First-principles data

crystal, symmetry, method, volume [Å³/atom], lab value
AgTaF6, #148, r2SCAN+rVV10, 15.2, AgTaF6 (P42/mcm): volume 14.98 Å³/atom (diffraction)
Ag2MgSnTe4, #121, r2SCAN+rVV10, 33.1, -
LaMn2Si2, #139, r²SCAN, 18.5, volume 17.96 Å³/atom (diffraction)
Pb3Mn3(TeO6)(PO4)2, P321, r2SCAN+U, 14.7, -
CaCoF6, #2, r2SCAN+U, 13.1, -
CuScSeS, #156, r²SCAN, 19.7, -
Na4ZnO3, #9, r2SCAN+U, 14.7, -
Ga2Si2O7, #15, r²SCAN, 11.1, -
vacancy-ordered double perovskite Rb2TeCl6, -, r2SCAN+rVV10, 29.0, volume 29.66 Å³/atom (diffraction)
V3CP, #63, r²SCAN, 11.2, -
AcAlO3, Pm-3m, r²SCAN, 11.5, -
Pd16S7, #217, r²SCAN, 15.8, volume 15.48 Å³/atom (diffraction)